Relaxed structures from a DFT study of interstitial Cr in AlP (F-43m)

They can include metastable forms and reference structures, such as a clean host or a free molecule. Learned potentials proposed many of the starting structures, and made any amorphous part.

A periodic cell (Al64CrP64, charge +1, net moment 5 μB), relaxed in r2SCAN:
129
Lattice="-10.9567 0 10.9567 0 10.9567 10.9567 -10.9567 10.9567 0" pbc="T T T"
Al -10.957 8.221 2.741
P -4.08 4.144 4.079
P -6.86 6.864 4.097
P -9.587 9.591 4.109
P -12.316 12.317 4.098
Cr -5.478 2.734 5.476
Al -5.478 5.562 5.478
Al -8.221 8.229 5.481
Al -10.948 10.954 5.482
Al -13.616 13.698 5.481
P -9.591 6.854 6.844
P -12.322 9.582 6.843
P -6.848 9.591 6.848
P -9.586 12.328 6.847
P -6.876 4.143 6.877
P -4.096 6.863 6.861
P -15.033 12.297 6.882
P -12.313 15.08 6.861
Al -10.957 8.218 8.224
Al -5.481 8.229 8.221
Al -8.217 10.959 8.216
Al -10.946 13.694 8.221
Al -13.688 16.444 8.226
Al -8.256 5.518 8.256
Al -13.654 10.916 8.259
Al -16.433 13.697 8.298
P -9.592 4.106 9.592
P -12.329 6.848 9.585
P -6.844 6.854 9.591
P -15.07 9.583 9.591
P -9.585 9.59 9.586
P -4.109 9.592 9.587
P -17.815 12.316 9.598
P -12.321 12.333 9.593
P -6.848 12.329 9.584
P -15.053 15.08 9.6
P -9.586 15.07 9.586
P -12.322 17.814 9.591
Al -5.482 10.956 10.947
Al -8.221 13.694 10.945
Al -10.957 0.007 10.956
Al -10.957 5.485 10.956
Al -19.172 8.221 10.955
Al -13.69 8.218 10.956
Al -8.224 8.217 10.957
Al -2.742 8.22 10.957
Al -16.431 10.954 10.966
Al -10.957 10.951 10.957
Al -19.176 13.699 10.965
Al -13.692 13.694 10.968
Al -16.439 16.439 10.967
Al -10.957 16.436 10.956
P -12.322 4.106 12.322
P -9.586 6.846 12.327
P -15.069 6.855 12.321
P -17.805 9.591 12.327
P -12.328 9.59 12.327
P -6.844 9.584 12.32
P -20.542 12.329 12.328
P -15.066 12.329 12.327
P -9.593 12.334 12.32
P -4.098 12.318 12.314
P -17.805 15.066 12.328
P -12.327 15.07 12.327
P -6.862 15.081 12.312
P -15.066 17.807 12.326
P -9.592 17.813 12.321
P -12.323 20.545 12.321
Al -5.48 13.699 13.614
Al -13.657 5.519 13.656
Al -16.432 8.229 13.692
Al -10.956 8.218 13.689
Al -5.482 8.209 13.693
Al -8.259 10.917 13.654
Al -19.172 10.96 13.698
Al -13.696 10.959 13.696
Al -21.904 13.699 13.694
Al -16.435 13.697 13.698
Al -10.968 13.695 13.692
Al -19.173 16.434 13.697
Al -13.699 16.435 13.698
Al -8.225 16.446 13.687
Al -13.69 21.909 13.688
P -6.882 12.299 15.03
P -12.322 6.854 15.069
P -15.065 9.591 15.065
P -9.592 9.584 15.069
P -17.804 12.329 15.066
P -12.328 12.329 15.065
P -20.543 15.067 15.065
P -15.067 15.067 15.066
P -9.6 15.081 15.051
P -17.805 17.806 15.065
P -12.327 17.806 15.063
P -15.055 20.535 15.053
Al -13.692 8.229 16.432
Al -8.221 8.209 16.432
Al -16.434 10.96 16.435
Al -10.966 10.956 16.432
Al -19.172 13.696 16.435
Al -13.698 13.698 16.434
Al -8.297 13.699 16.432
Al -21.904 16.439 16.432
Al -16.436 16.433 16.434
Al -10.966 16.44 16.437
Al -13.694 19.165 16.436
Al -16.436 21.835 16.434
P -12.327 9.592 17.804
P -15.066 12.33 17.803
P -9.599 12.319 17.814
P -17.805 15.067 17.803
P -12.328 15.068 17.803
P -20.544 17.807 17.804
P -15.067 17.806 17.803
P -17.816 20.535 17.816
Al -10.956 8.221 19.171
Al -13.698 10.961 19.172
Al -16.435 13.698 19.171
Al -10.966 13.701 19.176
Al -19.173 16.435 19.17
Al -13.698 16.436 19.172
Al -16.433 19.165 19.176
Al -19.182 21.909 19.18
P -12.328 12.33 20.542
P -15.066 15.068 20.541
P -17.806 17.806 20.542
P -20.548 20.544 20.547
Al -13.694 13.701 21.903
Al -16.433 16.44 21.903

A periodic cell (Al27CrP27, charge +3, net moment 3 μB), relaxed in HSE06:
55
Lattice="-8.2175 0 8.2175 0 8.2175 8.2175 -8.2175 8.2175 0" pbc="T T T"
Al -0.092 0.089 0.084
Al -2.699 2.715 0.067
Al -5.486 5.492 0.173
Al -2.683 0.09 2.673
Al -0.079 2.709 2.683
Al -5.481 2.763 2.771
Al -8.203 5.482 2.78
Al -2.771 5.478 2.773
Al -5.496 8.211 2.778
P -4.127 4.121 4.13
P -6.853 6.852 4.13
P -9.593 9.601 4.152
Al -5.491 0.16 5.493
Al -8.213 2.764 5.5
Al -2.769 2.763 5.485
Al -10.811 5.491 5.499
Al -5.49 5.483 5.492
Al -0.175 5.491 5.488
Al -8.205 8.21 5.487
Al -2.775 8.212 5.5
Al -5.49 10.83 5.494
P -6.852 4.12 6.855
P -9.573 6.885 6.888
P -4.128 6.851 6.854
P -12.318 9.611 6.884
P -6.877 9.583 6.881
P -9.616 12.312 6.88
Al -5.498 2.763 8.214
Al -8.21 5.476 8.211
Al -2.777 5.483 8.206
Al -10.959 8.231 8.242
Al -5.482 8.211 8.208
Al -8.234 10.956 8.239
P -9.604 4.155 9.597
P -12.315 6.885 9.628
P -6.886 6.886 9.574
P -15.049 9.599 9.606
P -9.598 9.598 9.601
P -4.149 9.605 9.592
P -12.321 12.312 9.585
P -6.875 12.312 9.619
P -9.6 15.024 9.602
Al -5.496 5.492 10.806
Al -8.239 8.233 10.962
Al -10.961 10.954 10.966
P -9.625 6.886 12.317
P -12.321 9.584 12.324
P -6.881 9.612 12.32
P -9.583 12.313 12.324
P -12.323 15.036 12.342
P -15.066 12.328 12.354
Cr -13.719 13.737 13.696
P -9.608 9.604 15.051
P -12.343 12.337 15.074
P -15.076 15.037 15.092

A periodic cell (Al27CrP27, charge +2, net moment 4 μB), relaxed in HSE06:
55
Lattice="-8.2175 0 8.2175 0 8.2175 8.2175 -8.2175 8.2175 0" pbc="T T T"
P -4.066 4.097 4.062
P -6.857 6.845 4.069
P -9.555 9.557 4.072
Cr -5.463 2.778 5.455
Al -5.46 5.596 5.455
Al -8.191 8.214 5.465
Al -10.827 10.939 5.459
P -9.574 6.83 6.8
P -4.07 6.846 6.847
P -12.306 9.535 6.833
P -6.826 9.575 6.823
P -9.554 12.321 6.846
P -6.855 4.098 6.852
Al -10.901 8.158 8.231
Al -5.468 8.211 8.186
Al -8.195 10.921 8.189
Al -10.93 13.677 8.206
Al -8.248 5.534 8.251
Al -13.679 10.941 8.312
P -6.852 12.322 9.544
P -9.57 4.072 9.567
P -12.333 6.837 9.559
P -6.803 6.833 9.575
P -15.06 9.552 9.581
P -9.574 9.578 9.568
P -4.079 9.555 9.551
P -12.288 12.32 9.582
P -9.571 15.055 9.565
Al -5.463 10.944 10.818
Al -10.888 5.536 10.884
Al -13.674 8.208 10.949
Al -8.235 8.161 10.898
Al -16.402 10.941 10.947
Al -10.945 10.926 10.947
Al -13.68 13.656 10.95
Al -8.21 13.678 10.923
Al -10.938 16.412 10.933
P -9.561 6.834 12.33
P -6.831 9.533 12.303
P -12.312 9.572 12.306
P -15.044 12.302 12.311
P -9.584 12.326 12.287
P -12.292 15.027 12.287
Al -10.949 8.211 13.667
Al -13.677 10.934 13.673
Al -8.315 10.942 13.675
Al -16.405 13.659 13.673
Al -10.954 13.658 13.679
Al -13.676 16.292 13.678
P -12.315 12.301 15.041
P -9.585 9.553 15.058
P -15.065 15.028 15.063
Al -10.952 10.94 16.401
Al -13.673 13.661 16.402
Al -16.42 16.411 16.417

A periodic cell (Al27CrP27, charge +1, net moment 5 μB), relaxed in HSE06:
55
Lattice="-8.2175 0 8.2175 0 8.2175 8.2175 -8.2175 8.2175 0" pbc="T T T"
Al -8.213 8.212 0.007
Al -8.216 5.48 2.739
Al -10.95 8.21 2.741
Al -5.469 8.215 2.748
Al -8.207 10.951 2.751
P -4.073 4.143 4.083
P -6.854 6.857 4.102
P -9.574 9.573 4.106
Cr -5.478 2.731 5.482
Al -5.473 5.553 5.485
Al -8.207 8.216 5.488
Al -2.737 8.217 5.481
Al -5.472 10.948 5.484
Al -10.877 10.951 5.486
Al -8.205 13.681 5.481
P -9.582 6.84 6.841
P -6.874 4.143 6.885
P -4.09 6.857 6.865
P -12.283 9.551 6.892
P -6.84 9.583 6.851
P -9.572 12.335 6.865
Al -5.476 8.216 8.219
Al -8.206 10.945 8.215
Al -2.739 10.952 8.216
Al -10.947 13.694 8.228
Al -5.472 13.685 8.214
Al -8.249 5.505 8.259
Al -10.912 8.171 8.261
Al -13.688 10.952 8.298
P -9.582 4.092 9.592
P -12.331 6.841 9.591
P -6.832 6.841 9.592
P -15.068 9.575 9.601
P -9.582 9.594 9.592
P -4.096 9.576 9.583
P -12.309 12.335 9.604
P -6.857 12.336 9.579
P -9.582 15.067 9.59
Al -10.915 5.505 10.926
Al -8.251 8.169 10.923
Al -5.476 10.955 10.885
Al -10.957 10.946 10.968
Al -13.694 13.683 10.97
P -9.582 6.841 12.344
P -12.323 9.583 12.332
P -6.884 9.552 12.289
P -15.058 12.318 12.333
P -9.594 12.338 12.317
P -12.314 15.056 12.321
Al -8.287 10.955 13.696
Al -10.96 13.684 13.702
Al -13.692 16.361 13.7
P -9.589 9.576 15.077
P -12.324 12.321 15.069
P -15.071 15.055 15.077

A periodic cell (Al27CrP27), relaxed in HSE06 with forces of up to 0.12 eV/Å left:
55
Lattice="-8.2175 0 8.2175 0 8.2175 8.2175 -8.2175 8.2175 0" pbc="T T T"
Al -0.003 0.004 0.002
Al -2.74 5.475 2.742
P -4.109 4.106 4.112
P -6.843 6.843 4.097
P -9.59 9.592 4.099
Al -10.907 5.528 5.532
Al -5.478 5.476 5.48
Al -8.22 8.209 5.452
Al -5.537 10.893 5.54
Al -10.954 10.952 5.483
P -6.841 4.091 6.842
P -4.094 6.843 6.844
P -12.339 9.592 6.846
P -9.589 12.335 6.848
P -9.556 6.87 6.882
P -6.879 9.544 6.884
Al -8.216 5.438 8.221
Al -10.987 8.209 8.218
Al -5.446 8.207 8.225
Al -13.684 10.96 8.245
Al -8.216 10.976 8.221
Al -10.953 13.69 8.242
P -9.594 4.092 9.598
P -12.342 6.843 9.595
P -6.878 6.87 9.561
P -9.554 9.544 9.558
P -15.068 9.59 9.586
P -4.096 9.593 9.594
P -12.314 12.332 9.629
P -6.846 12.337 9.592
P -9.585 15.075 9.586
Al -5.526 5.526 10.91
Al -10.898 10.893 10.899
Al -13.694 8.238 10.962
Al -8.214 8.208 10.991
Al -16.408 10.96 10.972
Al -5.48 10.953 10.958
Al -8.241 13.691 10.957
Al -10.961 16.41 10.966
P -9.592 6.841 12.343
P -12.329 9.628 12.327
P -6.843 9.592 12.341
P -15.023 12.332 12.341
Cr -12.329 12.341 12.326
P -9.631 12.335 12.314
P -12.325 15.028 12.328
Al -10.96 8.238 13.693
Al -8.244 10.962 13.685
Al -16.411 13.689 13.702
Al -13.689 16.409 13.693
P -12.34 12.334 15.027
P -9.588 9.592 15.067
P -15.07 15.077 15.071
Al -10.968 10.962 16.413
Al -13.7 13.691 16.415

A periodic cell (Al27CrP27, charge -1, net moment 3 μB), relaxed in HSE06 with forces of up to 0.13 eV/Å left:
55
Lattice="-8.2175 0 8.2175 0 8.2175 8.2175 -8.2175 8.2175 0" pbc="T T T"
Al -0.03 0.024 0.03
Al -2.733 2.716 0.02
Al -5.499 5.497 0.046
Al -2.708 0.024 2.713
Al -0.01 2.715 2.725
Al -2.743 5.479 2.745
Al -5.482 8.213 2.749
Al -5.489 2.737 2.751
P -4.109 4.107 4.111
P -6.85 6.839 4.11
P -9.584 9.598 4.119
Al -10.921 5.507 5.458
Al -5.479 5.467 5.483
Al -0.042 5.5 5.502
Al -8.217 8.212 5.473
Al -2.742 8.212 5.491
Al -5.484 10.881 5.481
Al -10.961 10.953 5.487
P -9.58 6.857 6.849
P -12.325 9.581 6.847
P -6.851 4.106 6.853
P -4.109 6.839 6.855
P -6.868 9.579 6.863
P -9.591 12.321 6.854
Al -8.218 5.481 8.216
Al -10.962 8.203 8.214
Al -5.476 8.212 8.216
Al -13.683 10.955 8.213
Al -8.23 10.953 8.228
Al -10.949 13.685 8.226
P -9.588 4.118 9.589
P -12.326 6.856 9.6
P -6.855 6.857 9.577
P -15.049 9.594 9.588
P -9.587 9.573 9.592
P -4.125 9.594 9.591
P -12.318 12.323 9.593
P -6.86 12.321 9.591
P -9.586 15.062 9.588
Al -5.462 5.503 10.92
Al -8.213 8.202 10.971
Al -10.946 10.952 10.955
Al -8.227 13.685 10.958
P -9.601 6.855 12.329
P -12.311 9.58 12.32
P -6.849 9.582 12.332
P -15.086 12.307 12.309
P -9.588 12.323 12.327
P -12.278 15.121 12.266
Al -8.215 10.953 13.692
Cr -13.694 13.691 13.7
Al -13.695 16.419 13.698
P -9.593 9.599 15.061
P -12.312 12.307 15.084
P -15.12 15.115 15.123

A periodic cell (Al27CrP27, charge +4, net moment 2 μB), relaxed in HSE06:
55
Lattice="-8.2175 0 8.2175 0 8.2175 8.2175 -8.2175 8.2175 0" pbc="T T T"
Al -0.077 0.083 0.096
Al -2.697 2.713 0.068
Al -5.5 5.49 0.181
Al -2.691 0.083 2.668
Al -0.076 2.712 2.688
Al -5.488 2.762 2.769
Al -8.22 5.485 2.778
Al -2.763 5.488 2.777
Al -5.5 8.222 2.782
P -4.125 4.111 4.13
P -6.863 6.844 4.132
P -9.602 9.601 4.138
Al -5.49 0.151 5.494
Al -8.211 2.76 5.493
Al -2.768 2.758 5.493
Al -10.827 5.495 5.48
Al -5.488 5.492 5.492
Al -0.156 5.496 5.504
Al -8.224 8.222 5.486
Al -2.758 8.227 5.501
Al -5.49 10.842 5.493
P -6.853 4.111 6.856
P -4.119 6.847 6.855
P -9.589 6.869 6.881
P -12.319 9.606 6.879
P -6.88 9.577 6.87
P -9.615 12.309 6.871
Al -5.49 2.76 8.215
Al -8.213 5.486 8.209
Al -2.762 5.486 8.209
Al -10.969 8.238 8.243
Al -5.479 8.228 8.204
Al -8.235 10.965 8.235
P -9.604 4.149 9.598
P -12.321 6.874 9.634
P -6.879 6.879 9.569
P -15.046 9.606 9.609
P -9.602 9.595 9.598
P -4.151 9.607 9.595
P -12.314 12.31 9.572
P -6.887 12.309 9.631
P -9.599 15.035 9.601
Al -5.485 5.489 10.8
Al -8.234 8.244 10.956
Al -10.965 10.963 10.966
P -9.61 6.875 12.326
P -12.321 9.578 12.331
P -6.88 9.604 12.324
P -15.056 12.341 12.339
P -9.586 12.306 12.33
P -12.341 15.037 12.338
Cr -13.708 13.717 13.702
P -9.596 9.601 15.065
P -12.354 12.343 15.09
P -15.061 15.035 15.086

A periodic cell (Al27CrP27, charge -2, net moment 2 μB), relaxed in HSE06 with forces of up to 0.12 eV/Å left:
55
Lattice="-8.2175 0 8.2175 0 8.2175 8.2175 -8.2175 8.2175 0" pbc="T T T"
Al -0.026 0.005 0.023
Al -2.731 2.736 0.012
Al -5.502 5.491 0.031
Al -2.72 0.005 2.721
Al -0.017 2.734 2.73
Al -2.741 5.483 2.744
Al -5.484 8.211 2.741
P -4.107 4.107 4.111
P -6.85 6.839 4.111
P -9.584 9.589 4.115
Al -5.476 0.009 5.486
Al -10.933 5.489 5.459
Al -5.479 5.469 5.483
Al -0.023 5.483 5.502
Al -8.219 8.209 5.48
Al -2.737 8.209 5.483
Al -5.483 10.92 5.475
Al -10.953 10.95 5.486
P -6.852 4.105 6.854
P -4.107 6.839 6.853
P -9.588 6.855 6.851
P -12.323 9.591 6.856
P -6.853 9.58 6.855
P -9.587 12.317 6.86
Al -8.217 5.483 8.219
Al -10.962 8.21 8.218
Al -5.476 8.209 8.222
Al -13.695 10.948 8.226
Al -8.217 10.948 8.224
Al -10.95 13.686 8.226
P -9.591 4.126 9.587
P -12.328 6.856 9.594
P -6.848 6.853 9.587
P -15.069 9.59 9.595
P -9.585 9.578 9.593
P -4.113 9.592 9.583
P -12.318 12.316 9.588
P -6.856 12.32 9.593
P -9.589 15.056 9.591
Al -5.458 5.48 10.934
Al -8.21 8.207 10.969
Al -10.955 10.947 10.96
Al -5.481 10.95 10.958
Al -8.223 13.687 10.955
P -9.59 6.852 12.33
P -12.323 9.578 12.324
P -6.849 9.591 12.328
P -15.097 12.307 12.294
P -9.588 12.32 12.321
P -12.294 15.126 12.285
Al -8.222 10.95 13.696
Cr -13.698 13.698 13.701
P -9.596 9.593 15.064
P -12.31 12.312 15.09
P -15.11 15.128 15.107

A periodic cell (Al27CrP27, charge +4, net moment 4 μB), relaxed in HSE06:
55
Lattice="-8.2175 0 8.2175 0 8.2175 8.2175 -8.2175 8.2175 0" pbc="T T T"
Al -0.089 0.087 0.083
Al -2.699 2.722 0.067
Al -5.499 5.486 0.169
Al -2.684 0.087 2.675
Al -0.077 2.716 2.687
Al -5.485 2.76 2.77
Al -8.212 5.484 2.77
Al -2.769 5.497 2.772
Al -5.497 8.225 2.77
P -4.125 4.113 4.128
P -6.858 6.845 4.125
P -9.595 9.599 4.146
Al -5.49 0.156 5.494
Al -8.212 2.76 5.495
Al -2.769 2.76 5.49
Al -10.815 5.485 5.486
Al -5.489 5.502 5.494
Al -0.173 5.484 5.501
Al -8.213 8.225 5.487
Al -2.765 8.226 5.5
Al -5.489 10.849 5.494
P -6.854 4.112 6.857
P -4.122 6.847 6.86
P -9.58 6.872 6.878
P -12.317 9.603 6.883
P -6.872 9.577 6.876
P -9.624 12.302 6.884
Al -5.494 2.759 8.215
Al -8.21 5.497 8.214
Al -2.768 5.486 8.215
Al -10.96 8.238 8.241
Al -5.481 8.227 8.217
Al -8.235 10.962 8.239
P -9.602 4.155 9.598
P -12.323 6.872 9.621
P -6.876 6.876 9.583
P -15.056 9.599 9.606
P -9.602 9.593 9.599
P -4.143 9.604 9.593
P -12.317 12.302 9.577
P -6.879 12.301 9.625
P -9.599 15.032 9.602
Al -5.482 5.484 10.809
Al -8.241 8.243 10.959
Al -10.963 10.963 10.966
P -9.616 6.875 12.324
P -12.325 9.577 12.328
P -6.88 9.601 12.319
P -9.576 12.302 12.321
P -12.324 15.038 12.34
P -15.07 12.332 12.35
Cr -13.719 13.742 13.697
P -9.606 9.603 15.057
P -12.34 12.339 15.078
P -15.078 15.037 15.092

A periodic cell (Al27CrP27, net moment 2 μB), relaxed in HSE06 with forces of up to 0.14 eV/Å left:
55
Lattice="-8.2175 0 8.2175 0 8.2175 8.2175 -8.2175 8.2175 0" pbc="T T T"
Al -2.739 5.476 2.742
Al -10.95 8.217 2.752
Al -5.481 8.226 2.754
P -4.108 4.107 4.111
P -6.853 6.83 4.095
P -9.578 9.604 4.104
Al -8.222 8.201 5.447
Al -10.899 5.548 5.53
Al -5.477 5.476 5.48
Al -10.952 10.956 5.484
Al -5.569 10.867 5.571
P -6.851 4.092 6.83
P -4.088 6.837 6.844
P -12.339 9.598 6.847
P -9.577 12.334 6.841
P -9.553 6.871 6.887
P -6.891 9.519 6.903
Al -8.217 0.006 8.219
Al -8.217 5.433 8.222
Al -10.999 8.2 8.213
Al -5.435 8.198 8.231
Al -13.689 10.971 8.234
Al -8.218 10.976 8.222
Al -10.941 13.679 8.233
Al -5.493 13.679 8.205
P -9.545 9.522 9.543
P -9.584 4.09 9.61
P -12.347 6.837 9.595
P -6.883 6.872 9.556
P -15.056 9.589 9.585
P -4.094 9.599 9.593
P -12.31 12.332 9.616
P -6.858 12.335 9.599
P -9.593 15.086 9.58
Al -5.534 5.546 10.909
Al -10.869 10.874 10.872
Al -8.259 13.692 10.947
Al -8.213 8.202 10.996
Al -16.389 10.958 10.975
Al -5.482 10.957 10.956
P -9.582 6.828 12.347
P -12.329 9.63 12.329
P -6.857 9.605 12.336
P -9.645 12.332 12.304
Cr -12.328 12.352 12.325
P -12.326 15.077 12.327
P -15.006 12.325 12.353
Al -10.956 8.226 13.685
Al -5.482 8.217 13.687
Al -8.262 10.961 13.683
Al -16.392 13.687 13.71
P -12.345 12.33 15.035
P -9.597 9.588 15.07
P -15.059 15.085 15.074
Al -10.962 10.971 16.421

A periodic cell (Al27CrP27, net moment 4 μB), relaxed in HSE06:
55
Lattice="-8.2175 0 8.2175 0 8.2175 8.2175 -8.2175 8.2175 0" pbc="T T T"
Al 0.001 0.003 0.003
Al -2.744 5.475 2.747
Al -8.213 10.949 2.747
P -4.109 4.103 4.111
P -6.842 6.843 4.101
P -9.592 9.589 4.11
Al -8.213 8.206 5.444
Al -5.472 5.475 5.476
Al -10.954 10.952 5.484
Al -8.21 13.69 5.497
Al -10.854 5.559 5.584
Al -5.589 10.862 5.593
P -6.842 4.106 6.843
P -4.096 6.843 6.845
P -12.329 9.587 6.846
P -9.534 6.898 6.903
P -6.898 9.528 6.901
P -9.585 12.327 6.851
Al -8.218 5.437 8.219
Al -10.993 8.206 8.224
Al -5.439 8.207 8.215
Al -2.742 10.95 8.218
Al -13.692 10.95 8.223
Al -8.217 10.974 8.22
Al -10.94 13.689 8.225
Al -5.495 13.69 8.216
P -6.906 6.905 9.531
P -9.536 9.528 9.539
P -9.593 4.106 9.597
P -12.338 6.844 9.596
P -15.062 9.595 9.591
P -4.105 9.587 9.594
P -12.321 12.339 9.6
P -6.849 12.327 9.589
P -9.582 15.075 9.585
Al -10.845 10.861 10.849
Al -5.585 5.568 10.851
Al -8.222 13.691 10.944
Al -13.695 8.225 10.961
Al -8.222 8.207 10.999
Al -5.481 10.951 10.956
Al -10.952 16.418 10.956
P -9.592 6.842 12.34
P -12.326 9.625 12.329
P -6.843 9.588 12.331
P -15.054 12.34 12.334
Cr -12.334 12.334 12.321
P -9.597 12.338 12.322
P -12.327 15.049 12.327
Al -10.955 8.224 13.698
Al -8.221 10.948 13.694
Al -13.7 16.418 13.702
P -9.589 9.595 15.067
P -12.333 12.338 15.058
P -15.07 15.075 15.073

A periodic cell (Al27CrP27, charge +3, net moment 3 μB), relaxed in DD-RSH-CAM with forces of up to 0.15 eV/Å left:
55
Lattice="-8.2175 0 8.2175 0 8.2175 8.2175 -8.2175 8.2175 0" pbc="T T T"
Al -0.094 0.095 0.088
Al -2.69 2.709 0.075
Al -5.489 5.494 0.169
Al -2.679 0.096 2.671
Al -0.083 2.708 2.679
Al -5.48 2.762 2.771
Al -8.202 5.483 2.782
Al -2.771 5.48 2.773
Al -5.495 8.213 2.778
P -4.126 4.12 4.13
P -6.851 6.853 4.131
P -9.592 9.598 4.15
Al -5.489 0.164 5.494
Al -8.214 2.763 5.502
Al -2.768 2.761 5.483
Al -10.814 5.493 5.497
Al -5.49 5.482 5.492
Al -0.173 5.49 5.491
Al -8.205 8.212 5.488
Al -2.776 8.213 5.499
Al -5.491 10.841 5.493
P -6.852 4.119 6.855
P -9.572 6.884 6.886
P -4.129 6.851 6.853
P -12.317 9.613 6.885
P -6.875 9.585 6.878
P -9.619 12.308 6.88
Al -5.5 2.761 8.216
Al -8.21 5.478 8.211
Al -2.778 5.483 8.205
Al -10.959 8.23 8.242
Al -5.483 8.212 8.207
Al -8.233 10.955 8.238
P -9.602 4.158 9.599
P -12.316 6.884 9.628
P -6.884 6.885 9.574
P -15.051 9.597 9.608
P -9.598 9.598 9.601
P -4.149 9.602 9.591
P -12.32 12.309 9.582
P -6.876 12.311 9.62
P -9.6 15.02 9.602
Al -5.492 5.491 10.807
Al -8.239 8.232 10.962
Al -10.963 10.953 10.967
P -9.625 6.885 12.318
P -12.324 9.586 12.326
P -6.882 9.613 12.319
P -15.088 12.319 12.331
P -9.582 12.311 12.323
P -12.312 15.054 12.327
Cr -13.718 13.725 13.697
P -9.608 9.6 15.05
P -12.321 12.324 15.097
P -15.091 15.054 15.103

A periodic cell (Al27CrP27, charge +2, net moment 4 μB), relaxed in DD-RSH-CAM with forces of up to 0.10 eV/Å left:
55
Lattice="-8.2175 0 8.2175 0 8.2175 8.2175 -8.2175 8.2175 0" pbc="T T T"
P -4.059 4.11 4.055
P -6.86 6.849 4.066
P -9.551 9.556 4.069
Cr -5.463 2.774 5.455
Al -5.46 5.606 5.455
Al -8.192 8.214 5.465
Al -10.819 10.937 5.457
P -9.571 6.829 6.799
P -4.067 6.85 6.85
P -12.292 9.527 6.848
P -6.826 9.575 6.822
P -9.553 12.322 6.847
P -6.861 4.113 6.859
Al -10.891 8.146 8.241
Al -5.468 8.211 8.187
Al -8.194 10.921 8.187
Al -10.929 13.678 8.207
Al -8.254 5.534 8.256
Al -13.681 10.939 8.319
P -4.076 9.554 9.547
P -6.853 12.324 9.543
P -9.57 4.074 9.567
P -12.334 6.835 9.562
P -6.802 6.832 9.573
P -15.063 9.551 9.585
P -9.574 9.582 9.568
P -12.287 12.321 9.584
P -9.571 15.056 9.565
Al -5.46 10.941 10.811
Al -10.883 5.536 10.879
Al -8.244 8.15 10.889
Al -13.673 8.208 10.949
Al -16.403 10.943 10.946
Al -10.947 10.926 10.949
Al -8.211 13.679 10.922
Al -10.937 16.412 10.932
Al -13.682 13.655 10.95
P -9.564 6.833 12.331
P -6.845 9.525 12.289
P -12.313 9.572 12.307
P -15.044 12.302 12.311
P -9.585 12.327 12.286
P -12.292 15.026 12.287
Al -10.949 8.211 13.666
Al -13.677 10.934 13.673
Al -8.322 10.939 13.678
Al -16.404 13.659 13.672
Al -10.954 13.658 13.681
Al -13.676 16.289 13.678
P -12.315 12.301 15.041
P -9.589 9.552 15.061
P -15.066 15.027 15.063
Al -10.95 10.943 16.403
Al -13.672 13.661 16.401
Al -16.42 16.411 16.417

A periodic cell (Al27CrP27, charge +1, net moment 5 μB), relaxed in DD-RSH-CAM:
55
Lattice="-8.2175 0 8.2175 0 8.2175 8.2175 -8.2175 8.2175 0" pbc="T T T"
Al -8.214 8.212 0.007
Al -8.216 5.48 2.739
Al -10.949 8.21 2.741
Al -5.469 8.215 2.748
Al -8.207 10.951 2.751
P -4.066 4.15 4.076
P -6.854 6.858 4.102
P -9.573 9.573 4.106
Cr -5.478 2.73 5.482
Al -5.473 5.554 5.486
Al -8.207 8.216 5.488
Al -2.737 8.217 5.48
Al -5.472 10.947 5.484
Al -10.875 10.951 5.487
Al -8.205 13.681 5.48
P -9.582 6.841 6.84
P -6.881 4.15 6.892
P -4.09 6.858 6.866
P -12.276 9.543 6.899
P -6.84 9.583 6.851
P -9.571 12.335 6.866
Al -5.476 8.216 8.219
Al -8.206 10.945 8.215
Al -2.739 10.953 8.216
Al -10.947 13.694 8.228
Al -5.472 13.685 8.214
Al -8.252 5.51 8.263
Al -10.907 8.166 8.265
Al -13.687 10.952 8.3
P -9.582 4.092 9.592
P -12.333 6.841 9.59
P -6.83 6.841 9.592
P -15.069 9.575 9.602
P -9.582 9.596 9.592
P -4.095 9.576 9.582
P -12.308 12.336 9.605
P -6.858 12.337 9.577
P -9.582 15.067 9.59
Al -10.911 5.509 10.922
Al -8.256 8.165 10.918
Al -5.477 10.955 10.884
Al -10.957 10.945 10.968
Al -13.694 13.682 10.97
P -9.581 6.841 12.345
P -6.891 9.544 12.282
P -12.323 9.583 12.333
P -15.058 12.318 12.333
P -9.595 12.339 12.316
P -12.313 15.055 12.32
Al -8.289 10.955 13.696
Al -10.96 13.684 13.702
Al -13.692 16.358 13.7
P -9.59 9.576 15.078
P -12.324 12.321 15.069
P -15.072 15.054 15.078

A periodic cell (Al27CrP27), relaxed in DD-RSH-CAM with forces of up to 0.10 eV/Å left:
55
Lattice="-8.2175 0 8.2175 0 8.2175 8.2175 -8.2175 8.2175 0" pbc="T T T"
Al -0.002 0.003 0.002
Al -2.74 5.475 2.742
P -4.109 4.106 4.112
P -6.843 6.844 4.098
P -9.59 9.592 4.101
Al -10.909 5.524 5.529
Al -5.478 5.476 5.48
Al -8.22 8.209 5.453
Al -5.534 10.896 5.537
Al -10.954 10.952 5.483
P -6.841 4.093 6.842
P -4.095 6.843 6.844
P -12.338 9.592 6.847
P -9.589 12.334 6.848
P -9.558 6.868 6.88
P -6.876 9.547 6.882
Al -8.216 5.44 8.221
Al -10.985 8.209 8.217
Al -5.448 8.208 8.225
Al -13.686 10.96 8.242
Al -8.216 10.974 8.221
Al -10.953 13.69 8.239
P -9.594 4.094 9.598
P -12.34 6.843 9.594
P -6.876 6.869 9.562
P -9.556 9.547 9.56
P -15.068 9.59 9.586
P -4.097 9.593 9.594
P -12.315 12.332 9.621
P -6.846 12.336 9.592
P -9.585 15.075 9.586
Al -5.524 5.523 10.912
Al -10.901 10.896 10.903
Al -13.694 8.235 10.961
Al -8.213 8.208 10.989
Al -16.411 10.959 10.97
Al -5.48 10.953 10.958
Al -8.238 13.691 10.957
Al -10.96 16.413 10.965
P -9.592 6.841 12.341
P -12.328 9.621 12.327
P -6.844 9.592 12.34
P -15.031 12.332 12.339
Cr -12.329 12.342 12.326
P -9.623 12.334 12.316
P -12.325 15.036 12.328
Al -10.959 8.235 13.694
Al -8.241 10.961 13.686
Al -16.414 13.689 13.702
Al -13.69 16.412 13.693
P -12.339 12.333 15.035
P -9.588 9.592 15.067
P -15.07 15.076 15.071
Al -10.966 10.961 16.416
Al -13.7 13.692 16.417
